K2LiGaAs2 (space group Cmce, orthorhombic) was studied in MACE-MPA-0 (machine-learned potential), where its V/N equals 25.4 Å³/atom. In the lab, it shows a volume of 24.63 Å³/atom (diffraction). Within PBEsol+DMFT, NbW2CrN2 (space group P4mm) is found to have a largest long-lived d-shell local moment in the paramagnetic state of 1.633 Bohr magnetons and a maximum instantaneous local moment of a d shell of 2.373 Bohr magnetons. Within r²SCAN, Cd8Zn2SeS7Te2 (space group C2, monoclinic) is found to have an average bond length from S to its 4 closest atoms of 2.521 Å and an average bond length from Se to its 4 closest atoms of 2.572 Å. The (110) surface of TiPdNiAl (space group F-43m) (6.4 Å film) was studied in EAM (force field), where its surface energy per unit area equals 1.31 J/m². Within HSE, a sheet of ScGeTe3 (space group P21/m) (1 layer) is found to have a DOS near EF (about ±0.2 eV) of 0.288 states/eV per atom. The (100) surface of Ca2SnS4 (space group Pbam) (14.1 Å film) was studied in r²SCAN, where its calculated minimum direct energy gap equals 1.164 eV. Ti3WRu2 (space group P4/mmm, tetragonal) was studied in r²SCAN, where its lattice parameter a equals 3.081 Å, its unit-cell edge length c equals 9.415 Å, its D_calc equals 9.839 g/cm³, its average nearest-neighbor distance equals 2.674 Å and its separation of the closest pair of atoms equals 2.657 Å. Within HSE03, CaScCu2Ge2(11-20) surface (space group P-3m1, trigonal) (6.3 Å film) is found to have a DOS near EF (about ±0.2 eV) of 0.555 states/eV per atom. Within TPSS, a neutral Ti-on-Pt antisite in TiPt2S2Se4 (space group P-3m1) (36-atom cell) (remark: doubtful: the average over energy may be far from the value at the Fermi level itself, and can even change the other way) is found to have a DOS near EF (about ±0.4 eV) of 0.386 states/eV per atom. Neutral Ni_S in nickel sulphate (NiSO4) (space group Cmcm, orthorhombic) (36-atom cell, from the pure elements) was studied in GGA-PBEsol (remark: not the ground state), where its ΔEf equals 5.01 eV. Sn_Al (site 1 of 3) in In3Ga2Al3As8 (space group Cm, monoclinic) (1 in 9) was studied in PET-OMat-S+D3(BJ) (machine-learned potential), where its substitutional energy equals 0.96 eV. Within TASK, F_N in c-boron nitride (1 in 16) is found to have a reflectance at 589 nm of 31.23 %, a refractive index at 589 nm of 0.957, an imaginary part of the refractive index at 589 nm of 1.318, a refractive index at 193 nm of 2.054 and an imaginary part of the refractive index at 193 nm of 0.059.